| Formula | Symmetry | Functional | Remark | Atomic volume [A^3/atom] | observed |
|---|---|---|---|---|---|
| Nb8Fe | Fmmm | MACE-MPA-0 (machine-learned potential) | - | 17.5 | - |
| Zr3Au | #123 | r2SCAN | - | 21.6 | Zr3Au (Pm-3n): volume = 20.64 Å³/atom (diffraction) |
| Ba2NiCu | #160 | r²SCAN+rVV10 | - | 33.3 | - |
| Pb6Se5Te | #164 | PET-OMAD-S (machine-learned potential) | - | 29.2 | - |
| Au2InAlTe4 | #121 | PET-OMat-S (machine-learned potential) | - | 32.7 | - |
| V3S4 | P63/m | PET-OMat-S (machine-learned potential) | - | 16.7 | volume = 16.89 Å³/atom (100 K, diffraction) |
| Rb2NaIrBr6 | #12 | PET-MAD-S 1.6 (machine-learned potential) | - | 33.0 | - |
| ZrPd4Zn5 | #123 | MACE-MPA-0 (machine-learned potential) | - | 15.3 | - |
| SrAs2S4 | #1 | r2SCAN | - | 26.4 | - |
| MnPd3Zn4 | #123 | PBEsol | - | 13.5 | - |
| BaIn3Bi2 | C2/m | rev-vdW-DF2 | - | 33.5 | - |
| Sc5IrNi4 | P4/mmm | PBEsol | - | 15.4 | - |
| V2PdNi | Cmmm | MACE-MPA-0 (machine-learned potential) | - | 13.1 | - |
| Cs2AuCuTeSe | #1 | PBEsol | doubtful: it relaxed to a cell whose proportions differ from the given one's by over 8% | 39.4 | - |
| ScCrW4 | #8 | r2SCAN | - | 15.8 | - |
| Ca2Zr3O8 | #12 | SevenNet-l3i5 (machine-learned potential) | - | 14.8 | - |